Experimentally, Cu2ZnSiTe4 (I-42m) has a = 5.98, c = 11.78 Å (tetragonal) and a density of 5.77 g/cm³ (stannite, 300 K, X-ray). When stannite-type Cu₂ZnSiTe₄ is calculated with DFT-HSE06, the cell length a is 5.985 Å, the unit-cell edge length c is 11.96 Å, the density is 5.668 g/cm3, the avg. NN distance r_NN is 2.566 Å, the shortest Te nearest-neighbour distance is 2.540 Å and the longest center-to-vertex distance in the Te coordination polyhedron is 2.684 Å.
Measurements on C5H5Cl3Ti (P21/m) find a = 6.589, b = 10.395, c = 6.69 Å (296 K, X-ray diffraction, on the paper's own axes). When monoclinic C₅H₅Cl₃Ti (P2₁/m, monoclinic) (under 1.5 GPa pressure) is calculated with r²SCAN+D3(BJ), the cell length a is 6.226 Å, the b is 10.13 Å, the unit-cell edge length c is 6.334 Å, the density is 2.039 g/cm3, the avg. NN distance r_NN is 1.405 Å and the shortest Ti nearest-neighbour distance is 2.220 Å.
We ran DFT-PBEsol on orthorhombic ordered MnAl₁.₅Ga₁.₅ (C222, orthorhombic) and found that its cell length a is 5.273 Å, its b is 7.912 Å, its unit-cell edge length c is 5.269 Å, its density is 6.043 g/cm3 and its avg. NN distance r_NN is 2.626 Å.
We ran DFT-r2SCAN on orthorhombic potassium lanthanum arsenide KLaAs (Imm2, orthorhombic) and found that its cell length a is 4.536 Å, its b is 5.015 Å, its unit-cell edge length c is 16.64 Å, its density is 4.439 g/cm3 and its avg. NN distance r_NN is 3.123 Å.
In the lab, unstrained BN (hexagonal (layered), P63/mmc) shows a = 2.504, c = 6.661 Å. In the lab, unstrained BN (layered, graphite-like, P63/mmc) shows a density of 2.25 g/cm³. We ran r²SCAN+rVV10 on h-BN (P63/mmc) (-1.5% biaxial strain in the (0001) plane) and found that its cell length a is 2.464 Å, its unit-cell edge length c is 6.510 Å, its density is 2.408 g/cm3, its avg. NN distance r_NN is 1.422 Å, its shortest B nearest-neighbour distance is 1.422 Å and its longest center-to-vertex distance in the B coordination polyhedron is 1.422 Å.
When rhombohedral Sc₂Al₃BN₆ (R3, rhombohedral) ((0001) biaxial strain, ε = +2%) is calculated with DFT-PBEsol, the cell length a is 5.589 Å, the unit-cell edge length c is 14.32 Å, the density is 3.418 g/cm3, the avg. NN distance r_NN is 1.812 Å, the shortest B nearest-neighbour distance is 1.603 Å and the longest center-to-vertex distance in the B coordination polyhedron is 1.735 Å.
We ran DFT-PBEsol on FeCuGa2 (P4/mmm) and found that its cell length a is 3.937 Å, its unit-cell edge length c is 3.210 Å, its density is 8.639 g/cm3, its avg. NN distance r_NN is 2.540 Å, its shortest Fe nearest-neighbour distance is 2.540 Å and its longest center-to-vertex distance in the Fe coordination polyhedron is 2.784 Å.
We ran DFT-r2SCAN on hexagonal scandium hafnium nitride ScHfN (P-6m2, hexagonal) (under 5 GPa pressure) and found that its cell length a is 3.131 Å, its unit-cell edge length c is 10.54 Å, its density is 8.815 g/cm3, its avg. NN distance r_NN is 2.351 Å, its shortest N nearest-neighbour distance is 2.177 Å and its longest center-to-vertex distance in the N coordination polyhedron is 2.263 Å.
We ran r²SCAN+rVV10 on Mo2VReTe8 (Imm2) and found that its cell length a is 3.534 Å, its b is 28.28 Å, its unit-cell edge length c is 6.136 Å, its density is 7.852 g/cm3, its avg. NN distance r_NN is 2.701 Å and its shortest Re nearest-neighbour distance is 2.685 Å.
We ran DFT-HSE06 on orthorhombic Cs₂SiF₂Br₂Cl₂ (Fmmm, orthorhombic) (remark: doubtful: two programs disagree under PBEsol) and found that its cell length a is 10.30 Å, its b is 10.21 Å and its average distance from the Si site to its 2 nearest neighbors is 1.648 Å.
Measurements on Bi2WO6 (Pca21) find a density of 9.5 g/cm³. When monoclinic bismuth tungsten oxide Bi₂WO₆ (C2/m, monoclinic) is calculated with DFT-PBEsol, the cell length a is 16.18 Å, the b is 3.808 Å, the unit-cell edge length c is 8.214 Å, the density is 9.357 g/cm3, the avg. NN distance r_NN is 2.058 Å and the angle β between the conventional lattice vectors a and c is 101.8 degrees.
We ran DFT-r2SCAN on Ga5Al2P4Sb3 (R3m) and found that its cell length a is 4.071 Å, its unit-cell edge length c is 70.14 Å, its density is 4.414 g/cm3, its avg. NN distance r_NN is 2.435 Å, its shortest Sb nearest-neighbour distance is 2.569 Å and its longest center-to-vertex distance in the Sb coordination polyhedron is 2.656 Å.
As measured, AgTaF6 (P42/mcm) has a = 4.995, c = 9.605 Å (diffraction). When tetragonal silver tantalum fluoride AgTaF₆ (P4₂/mcm, tetragonal) is calculated with DFT-PBEsol, the cell length a is 5.011 Å, the unit-cell edge length c is 9.419 Å, the density is 5.656 g/cm3 and the avg. NN distance r_NN is 1.972 Å.
When orthorhombic Y₂Ir₂Co intermetallic (Immm, orthorhombic) is calculated with DFT-PBEsol, the cell length a is 4.096 Å, the b is 5.464 Å, the unit-cell edge length c is 8.369 Å, the density is 11.02 g/cm3, the avg. NN distance r_NN is 2.635 Å and the shortest Y nearest-neighbour distance is 2.871 Å.
When AuNiIn2 (P3m1) is calculated with DFT-PBEsol, the cell length a is 3.235 Å, the unit-cell edge length c is 8.331 Å, the density is 10.67 g/cm3 and the avg. NN distance r_NN is 2.642 Å.
When Si3Ge6C (R3m) (+2% uniaxial strain along [0001]) is calculated with DFT-r2SCAN, the cell length a is 3.813 Å, the unit-cell edge length c is 47.81 Å, the density is 4.403 g/cm3, the avg. NN distance r_NN is 2.278 Å, the shortest Ge nearest-neighbour distance is 2.285 Å and the longest center-to-vertex distance in the Ge coordination polyhedron is 2.497 Å.